DFT results

PET-OMat-S (machine-learned potential) predicts that Ir2Rh4Al3Ga3 (Pmmm) (superlattice with 2/2 periodicity) has a ΔE_f of -0.8 eV per atom.

LAK predicts that Mn2NiPdAl4 (Pmmm) (superlattice with 1/1 periodicity) (remark: doubtful) has a V/N of 14 Å³ per atom.

r2SCAN+rVV10 predicts that LaRuIrAsSi (P4mm) (1 + 1 superlattice) has a reflectance R at λ = 589 nm of 42.23 %, a refractive index n (λ = 589 nm) of 3.345, an imaginary refractive index (589 nm) of 2.069, a refractive index n (λ = 193 nm) of 2.053 and an imaginary refractive index (193 nm) of 2.014.

r2SCAN+D4 predicts that an atomically thin sheet of Sb2SSe2 (parallel bilayer, Se-on-S stacking) has an adhesion energy between the two layers of 0.254 J m⁻².

SevenNet-l3i5 (machine-learned potential) predicts that AuCO3 (R-3c) has a ΔE_f of -0.6 eV per atom.

PET-OMat-S (machine-learned potential) predicts that U2CuNiP4 (P-4m2) (1 + 1 superlattice) has a V/N of 16 Å³ per atom.

r2SCAN meta-GGA predicts that TiNiIn (P63/mmc) has an electronic density of states near the Fermi level (within about 0.4 eV) of 0.748 states/eV per atom.

GGA-PBEsol predicts that Hf4V (C2/m) has a ΔE_f of 0.1 eV per atom.

r2SCAN meta-GGA predicts that NdCo2Cd (Pmma) (remark: doubtful: it includes the strain energy of another functional's geometry) has a ΔE_f of -0.1 eV per atom.

r2SCAN meta-GGA predicts that ScCo3B2 (P6/mmm) has a V/N of 10 Å³ per atom. As measured, ScCo3B2 (P6/mmm) has a volume of 10.23 Å³/atom (diffraction).

HSE06 hybrid DFT gives Ta3Sb (Pm-3n) a calculated band-gap energy of 0.0 eV. In experiments on it, the band gap is 0 eV (A15, a metal, no gap).

GGA-PBEsol gives Ir2Sn2SeS (P-1) (superlattice with 4/4 periodicity) a hole effective mass (harmonic mean over directions) of 0.352 m₀.

HSE06 hybrid DFT predicts that K6OS2 (P-3m1) has an effective mass of electrons of 0.36 m₀.

HISS gives Cs2NiRhS4 (P2/c) (2 + 2 superlattice) a V/N of 22 Å³ per atom.

GGA-PBEsol gives Sr6SnSiO2 (P4/mmm) (superlattice with 2/2 periodicity) a ΔE_f of -1.5 eV per atom.

GGA-PBEsol gives L21 Fe2TiSi (remark: doubtful) an effective mass of electrons of 0.85 m₀.

r2SCAN-L predicts that WPt (Pmma) (remark: doubtful: it includes the strain energy of another functional's geometry) has a ΔE_f of -0.2 eV per atom.

HSE06 hybrid DFT predicts that HfZrTiRuN4 (P2/m) (1 + 1 superlattice) has a calculated band-gap energy of 0.0 eV.

r2SCAN meta-GGA predicts that TiTaV2Ge2 (P4mm) has a lattice constant a of 3.575 Å, a lattice parameter c of 7.075 Å, a ρ of 8.740 g/cm³, an average nearest-neighbor distance of 2.577 Å and an average distance from Ti to its 5 nearest neighbors of 2.636 Å.

PET-OMAD-S (machine-learned potential) gives Cd2Mg4S2Te3Se (Cm) a V/N of 29 Å³ per atom.

rev-vdW-DF2 gives SrNiPtGe (P2/m) (superlattice with 1/1 periodicity) an electronic density of states near the Fermi level (within about 0.4 eV) of 0.520 states/eV per atom.

mTASK predicts that MgZnS2 (P3m1) (1 + 1 superlattice) has a hole effective mass (harmonic mean over directions) of 0.628 m₀.

rVV10 predicts that ordered Si0.5Ge0.5S2 (P21) (remark: doubtful) has a hole effective mass (harmonic mean over directions) of 1.529 m₀.

GGA-PBEsol gives CaRu2SiGe (I4mm) a V/N of 17 Å³ per atom.

r2SCAN meta-GGA gives CsRbMgCdSb2 (Pm) (2 + 2 superlattice) a V/N of 36 Å³ per atom.

HSE06 hybrid DFT predicts that ordered Fe3Si0.5Ge0.5 (P-4m2) (superlattice with 2/2 periodicity) has a calculated band-gap energy of 0.0 eV.

GGA-PBEsol predicts that Sr2AuBi (Fm-3m) has a hole effective mass (harmonic mean over directions) of 0.107 m₀.

PET-MAD-S 1.6 (machine-learned potential) gives zvyagintsevite (Pd3Pb) a V/N of 17 Å³ per atom. In the lab, it shows a volume of 16.16 Å³/atom (diffraction).

r2SCAN+rVV10 gives HfTaSi (Pnma) a V/N of 17 Å³ per atom.

GGA-PBEsol predicts that Sc2RuCu (Fm-3m) has a V/N of 16 Å³ per atom.

GGA-PBEsol predicts that Ti2MgZnGa2 (P-3m1) (superlattice with 2/2 periodicity) has a bulk modulus B_0 of 105 GPa.

GGA-PBEsol predicts that K4ZnCdPbSn (Cm) has a ΔE_f of -0.2 eV per atom.